Calculations on Sc4AsTeSeS [P2/m] with r2SCAN yield a unit-cell edge length a of 6.711 Å, a lattice parameter b of 3.867 Å, a c of 6.822 Å, a theoretical density of 4.897 g/cm³ and a mean nearest-neighbour distance of 2.669 Å.
With HSE06, we obtain for NiWO4 [P2/c] (+4.5% uniaxial strain along [010]) a unit-cell edge length a of 4.543 Å, a lattice parameter b of 5.929 Å, a c of 4.866 Å, a theoretical density of 7.768 g/cm³, a mean nearest-neighbour distance of 1.869 Å and a shortest O nearest-neighbour distance of 1.798 Å. In experiments on NiWO4 (monoclinic wolframite, P2/c), a = 4.599, c = 4.907 Å (diffraction, on the paper's own axes).
Calculations on MoB3 [R-3m] with r2SCAN yield a unit-cell edge length a of 5.209 Å, a c of 9.362 Å, a theoretical density of 5.815 g/cm³ and a mean nearest-neighbour distance of 1.872 Å.
Calculations on Ge3Si3C2 [Pm] with r2SCAN yield a unit-cell edge length a of 5.948 Å, a lattice parameter b of 3.515 Å, a c of 6.205 Å, a theoretical density of 4.176 g/cm³, a mean nearest-neighbour distance of 1.989 Å and a conventional unit cell angle β of 91.01 deg.
With PBEsol, we obtain for Gd2MoO6 [I-42m] (under an applied pressure of 8 GPa) a unit-cell edge length a of 4.008 Å, a c of 15.37 Å, a theoretical density of 6.811 g/cm³, a mean nearest-neighbour distance of 1.978 Å, a shortest Mo nearest-neighbour distance of 1.757 Å and a distance from molybdenum to the furthest atom in its first coordination sphere of 1.757 Å.
With r2SCAN, we obtain for D03 Cu3Sn (under an applied pressure of 16 GPa) a unit-cell edge length a of 5.890 Å, a theoretical density of 10.06 g/cm³, a mean nearest-neighbour distance of 2.550 Å, a shortest Sn nearest-neighbour distance of 2.550 Å, a distance from tin to the furthest atom in its first coordination sphere of 2.550 Å and a volumetric strain of -9.403 %. When Cu3Sn (phase not stated) at ambient pressure is measured, the density is 8.9 g/cm³ (298 K). When Cu3Sn (γ, cF16, Fm-3m) at ambient pressure is measured, a = 6.11 Å.
Calculations on C10H4Cl5NO2S [P-1] (uniaxial strain ε = -2% along [001]) with r²SCAN+D3(BJ) yield a unit-cell edge length a of 6.703 Å, a lattice parameter b of 10.63 Å, a c of 10.49 Å, a theoretical density of 1.830 g/cm³, a mean nearest-neighbour distance of 1.343 Å and a shortest S nearest-neighbour distance of 1.733 Å. As measured, C10H4Cl5NO2S (P-1) has a = 6.65, b = 10.787, c = 10.857 Å (single crystal, 293.5 K, single-crystal X-ray diffraction, on the paper's own axes).
Calculations on MnS5F [C2] with rev-vdW-DF2 yield a unit-cell edge length a of 5.384 Å, a lattice parameter b of 14.53 Å, a c of 4.214 Å, a theoretical density of 2.849 g/cm³, a mean nearest-neighbour distance of 2.040 Å and a conventional unit cell angle β of 124.1 deg.
With r2SCAN, we obtain for Sc7P3 [P6_3mc] a unit-cell edge length a of 8.968 Å, a c of 5.684 Å, a theoretical density of 3.420 g/cm³ and a mean nearest-neighbour distance of 2.655 Å.
Calculations on Pb2Cd4Se3Te3 [Cm] with PBEsol yield a unit-cell edge length a of 7.386 Å, a lattice parameter b of 13.29 Å, a c of 8.601 Å, a theoretical density of 6.421 g/cm³, a mean nearest-neighbour distance of 2.763 Å and a conventional unit cell angle β of 114.6 deg.
With PBEsol, we obtain for Sr2NiO4 [I4/mmm] (ISPIN = 1) a unit-cell edge length a of 3.785 Å, a c of 12.26 Å, a theoretical density of 5.633 g/cm³ and a mean nearest-neighbour distance of 2.066 Å.
Calculations on Fe5Co2Ni5 [C2/m] with PBEsol yield a unit-cell edge length a of 10.54 Å, a lattice parameter b of 3.545 Å, a c of 7.712 Å, a theoretical density of 8.883 g/cm³, a mean nearest-neighbour distance of 2.438 Å and a conventional unit cell angle β of 116.4 deg.
Calculations on B20 MnSi (under an applied pressure of 15 GPa) with PBEsol yield a unit-cell edge length a of 4.383 Å, a theoretical density of 6.551 g/cm³, a mean nearest-neighbour distance of 2.223 Å, a shortest Mn nearest-neighbour distance of 2.223 Å, a distance from manganese to the furthest atom in its first coordination sphere of 2.689 Å and a volumetric strain of -5.811 %. Experimentally, MnSi (B20 (FeSi type), P213) at ambient pressure has a = 4.548 Å. Experimentally, MnSi (cubic, P213) at ambient pressure has a density of 5.9 g/cm³.
Calculations on scheelite-type BaMoO4 [I4_1/a] with HSE06 yield a unit-cell edge length a of 5.623 Å, a c of 12.78 Å, a theoretical density of 4.886 g/cm³ and a mean nearest-neighbour distance of 1.928 Å. In the lab, it shows a = 5.56 Å (powder XRD) and a density of 4.975 g/cm³ (298 K).
With r2SCAN, we obtain for Ba3V2O3S4 [P6_3] a unit-cell edge length a of 10.16 Å, a c of 5.996 Å, a theoretical density of 4.272 g/cm³ and a mean nearest-neighbour distance of 2.252 Å. Measurements on Ba3V2O3S4 (P63) find a = 10.166, c = 5.931 Å (293 K, diffraction).
Calculations on Ag2PbSnO4 [P-6m2] with r2SCAN yield a unit-cell edge length a of 3.943 Å, a c of 9.953 Å, a theoretical density of 7.505 g/cm³ and a mean nearest-neighbour distance of 2.170 Å.
With r2SCAN, we obtain for Zr4MoN4 [I4/m] (+1.5% isotropic strain within the (001) plane) a unit-cell edge length a of 7.177 Å, a c of 4.566 Å, a theoretical density of 7.299 g/cm³, a mean nearest-neighbour distance of 2.252 Å, a shortest Zr nearest-neighbour distance of 2.248 Å and a distance from zirconium to the furthest atom in its first coordination sphere of 2.283 Å.
Calculations on GeS2 [P3121] with r²SCAN+D3(BJ) yield a unit-cell edge length a of 5.807 Å, a c of 6.969 Å, a theoretical density of 3.348 g/cm³, a mean nearest-neighbour distance of 2.225 Å and a shortest interatomic distance involving Ge of 2.225 Å. Measurements on GeS2 (phase not stated) find a density of 3.01 g/cm³.
With PBEsol, we obtain for Ni3Fe [Pmmn] (-1% isotropic strain within the (001) plane) a unit-cell edge length a of 3.957 Å, a lattice parameter b of 4.889 Å, a c of 4.325 Å, a theoretical density of 9.205 g/cm³, a mean nearest-neighbour distance of 2.433 Å and a shortest Ni nearest-neighbour distance of 2.430 Å.
With r2SCAN, we obtain for Mo3Al4 [I4/mmm] a unit-cell edge length a of 3.205 Å, a c of 20.71 Å, a theoretical density of 6.181 g/cm³ and a mean nearest-neighbour distance of 2.684 Å.
Calculations on Ni3Pd3InSn [Pm] (-1% isotropic strain within the (010) plane) with r2SCAN yield a unit-cell edge length a of 5.435 Å, a lattice parameter b of 4.431 Å, a c of 5.459 Å, a theoretical density of 10.60 g/cm³, a mean nearest-neighbour distance of 2.634 Å and a shortest In nearest-neighbour distance of 2.660 Å.
With r²SCAN+D3(BJ), we obtain for C12H12CrO6 [R3] (under an applied pressure of 0.5 GPa) a unit-cell edge length a of 12.20 Å, a c of 6.719 Å, a theoretical density of 1.751 g/cm³, a mean nearest-neighbour distance of 1.136 Å, a shortest H nearest-neighbour distance of 0.986 Å and a distance from hydrogen to the furthest atom in its first coordination sphere of 1.093 Å. When C12H12CrO6 (R3) at ambient pressure is measured, a = 12.698, c = 6.858 Å (293 K, diffraction).
Calculations on TiW2Al6 [C222] with r2SCAN yield a unit-cell edge length a of 4.885 Å, a lattice parameter b of 8.437 Å, a c of 6.804 Å, a theoretical density of 6.839 g/cm³, a mean nearest-neighbour distance of 2.624 Å and a shortest Ti nearest-neighbour distance of 2.716 Å.
With r2SCAN, we obtain for Y4SiGeTe2 [Cmmm] a unit-cell edge length a of 8.550 Å, a lattice parameter b of 12.00 Å, a c of 4.265 Å, a theoretical density of 5.400 g/cm³ and a mean nearest-neighbour distance of 2.997 Å.
With HSE06, we obtain for CaNiF6 [R-3] a unit-cell edge length a of 5.189 Å, a c of 13.99 Å, a theoretical density of 3.250 g/cm³, a mean nearest-neighbour distance of 1.834 Å, a shortest Ca nearest-neighbour distance of 2.290 Å and a distance from calcium to the furthest atom in its first coordination sphere of 2.290 Å.
With PBEsol, we obtain for CoSn4 [P4/nbm] a unit-cell edge length a of 6.162 Å, a c of 5.697 Å, a theoretical density of 8.196 g/cm³, a mean nearest-neighbour distance of 2.668 Å, a shortest Co nearest-neighbour distance of 2.668 Å and a distance from cobalt to the furthest atom in its first coordination sphere of 2.668 Å.
Calculations on Mg4Pd3In [P4/mmm] (+1.2% uniaxial strain along [001]) with r2SCAN yield a unit-cell edge length a of 4.458 Å, a c of 6.880 Å, a theoretical density of 6.453 g/cm³, a mean nearest-neighbour distance of 2.772 Å, a shortest Mg nearest-neighbour distance of 2.726 Å and a distance from magnesium to the furthest atom in its first coordination sphere of 3.152 Å.
Calculations on CH3N3O2S [P-1] with HSE06+D3 yield a unit-cell edge length a of 5.679 Å, a lattice parameter b of 5.941 Å, a c of 7.617 Å, a theoretical density of 1.761 g/cm³, a mean nearest-neighbour distance of 1.210 Å and a shortest C nearest-neighbour distance of 1.088 Å. Experiment gives it a = 5.624, b = 5.95, c = 7.633 Å (single crystal, 120 K, single-crystal X-ray diffraction, on the paper's own axes).
Calculations on Sn3Si3C8 [R3m] (under an applied pressure of 3 GPa) with r2SCAN yield a unit-cell edge length a of 3.236 Å, a c of 55.65 Å, a theoretical density of 5.294 g/cm³, a mean nearest-neighbour distance of 1.889 Å, a shortest C nearest-neighbour distance of 1.580 Å and a distance from carbon to the furthest atom in its first coordination sphere of 2.192 Å.
With PBEsol, we obtain for KCN [Cc] a unit-cell edge length a of 7.324 Å, a lattice parameter b of 4.425 Å, a c of 8.655 Å, a theoretical density of 1.631 g/cm³, a mean nearest-neighbour distance of 1.722 Å and a conventional unit cell angle β of 109.0 deg. In experiments on KCN (cubic, Fm-3m), the density is 1.52 g/cm³.
With r2SCAN, we obtain for Mo3Al2 [P4/mbm] a unit-cell edge length a of 6.741 Å, a c of 3.345 Å, a theoretical density of 7.471 g/cm³ and a mean nearest-neighbour distance of 2.530 Å.
Calculations on Se [C222_1] with rev-vdW-DF2 yield a unit-cell edge length a of 5.384 Å, a lattice parameter b of 8.924 Å, a c of 4.699 Å, a theoretical density of 4.646 g/cm³, a mean nearest-neighbour distance of 2.307 Å and a shortest Se nearest-neighbour distance of 2.307 Å. Measurements on Se (phase not stated) find a density of 4.79 g/cm³ (at STP).